Within BEEF-vdW, TaNO in I41md (+1.5% biaxial strain in the (001) plane) is found to have an average volume per atom of 14 Å³ per atom. Experiment gives unstrained TaNO (P21/c) a volume of 10.66 Å³/atom (diffraction).

Cd5Zn in P-6m2 was studied in DFT-HSE06, where its lowest zone-center optical phonon frequency (negative if imaginary) equals 27.73 1/cm.

HfTi2IrAu2Al3 in Amm2 was studied in TM, where its DOS near E_F (about ±0.2 eV) equals 0.618 states/eV per atom.

Within BLYP, In2SnSe4 in C2/m (remark: doubtful: the gap is so narrow that the bands may be crossed or inverted) is found to have a calculated direct gap E_g,dir of 0.473 eV.